Task: estimate the HSE06+D3 result for rhombohedral perovskite Br3CsGe.
Answer: E_form -1.23 eV/atom

As measured, NaNbO3 (Pbcm) has a volume of 11.89 Å³/atom (diffraction).
Task: estimate the GGA-PBE result for P-phase NaNbO3 [#57].
Answer: V/N 12.3 A^3/atom

When HRb (Fm-3m) is measured, the volume is 27.50 Å³/atom (diffraction).
Task: estimate the PET-MAD (a learned potential that was trained on r²SCAN), at its own relaxed structure and not DFT's result for rocksalt HRb.
Answer: V/N 26.7 A^3/atom

Measurements on FeO3Y (Pnma) find a volume of 11.19 Å³/atom (diffraction).
Q: What does GGA-PBEsol give for orthorhombic FeO3Y [#62]?
A: The V/N is 11.0 A^3/atom.

Experiment gives B3Ca5FO9 (Cm) a = 8.129, b = 16.051, c = 3.539 Å (diffraction structure determination, on the paper's own axes).
Task: estimate the AM05 result for B3Ca5FO9 [#8].
Answer: length of lattice vector a 8.118 Å, b 16.062 Å, c-axis lattice parameter 3.531 Å and β 100.64 deg

Q: What does r²SCAN+D3 give for KEuGeS4 [P21] (remark: the same as without the splitting, since it is a metal in r²SCAN+D3)?
A: The ω_max(Γ) with LO-TO splitting is 409 cm^-1.

In the lab, Cr3Si (Pm-3n) shows a volume of 11.81 Å³/atom (diffraction).
Task: estimate the MACE-MPA-0 (a learned potential that was trained on PBE), at its own relaxed structure and not DFT's result for Cr3Si [#223].
Answer: V/N 11.4 A^3/atom

Q: What does r²SCAN+D3 give for ZnWO4 [P2/c]?
A: The longitudinal acoustic velocity (vL) is 5.54 km/s, the shear-wave speed is 2.72 km/s and the TD is 407 K.